1. monoclinic MnPS3 (No. 12): PBE0 theoretical smallest direct gap 3.494 eV, largest single-site spin moment (m_max) 4.392 μB [observed: band gap = 3.0 eV, ordered moment = 4.43 μB (monoclinic layered, antiferromagnetic, for Mn, neutron powder diffraction)]
2. wurtzite AlSb (P63mc): GW (G0W0 from PBE) theoretical smallest direct gap 1.583 eV [observed: AlSb (F-43m): smallest direct gap = 2.22 eV (single crystal, 300 K, p-type, electroreflectance)]
3. monoclinic MgPbGe2N4 (No. 8), at a pressure of 7.5 GPa: PBE+D3 theoretical smallest direct gap 1.305 eV
4. tetragonal ZnIn2SiO6 (No. 87): PBE0@PBE theoretical smallest direct gap 2.959 eV
5. rhombohedral CdPtH6 (No. 148), at a pressure of 3 GPa: r2SCAN theoretical smallest direct gap 2.641 eV
6. Hf2ZrSiO8 (P-4m2): PBE theoretical smallest direct gap 1.713 eV
7. Sc2InN3 (P-3m1): HSEsol theoretical smallest direct gap 2.144 eV
8. rhombohedral AlSc4N5 (No. 166), (0001) in-plane biaxial strain of -1%: PBEsol (remark: doubtful: the gap is so narrow that the bands may be crossed or inverted) theoretical smallest direct gap 1.137 eV
9. In3GaTe2Se2, 2D form: HSE06 theoretical smallest direct gap 2.086 eV
10. cubic Na2PtH6 (No. 225), (001) in-plane biaxial strain of +1%: GW (G0W0 from PBE) theoretical smallest direct gap 6.598 eV
11. orthorhombic GeF2 (No. 19), (100) in-plane biaxial strain of -3%: HSE06@PBE theoretical smallest direct gap 5.596 eV
12. vacancy-ordered double perovskite Cs2PtCl6 (Fm-3m): TASK theoretical smallest direct gap 2.586 eV [observed: optical gap = 2.16 eV (powder)]
13. ZrGeSi4N8 (R3m), +2% biaxial strain in the (11-20) plane: HSE06@PBE theoretical smallest direct gap 2.407 eV
14. rhombohedral LiAgCl2 (No. 166), +0.8% uniaxial strain parallel to [1-100]: PBE theoretical smallest direct gap 3.029 eV
15. InGaN2 (Cm), -1.6% uniaxial strain along [100]: PBE+D3(BJ) theoretical smallest direct gap 0.370 eV [observed: In0.5Ga0.5N (alloy, wurtzite, P63mc): band gap = 1.75 eV (film, 295 K, optical absorption)]
16. orthorhombic LaNbO4 (No. 65): HSE06@PBE theoretical smallest direct gap 4.561 eV [observed: LaNbO4 (monoclinic fergusonite, C2/c): band gap = 4.35 eV (powder, UV-vis diffuse reflectance)]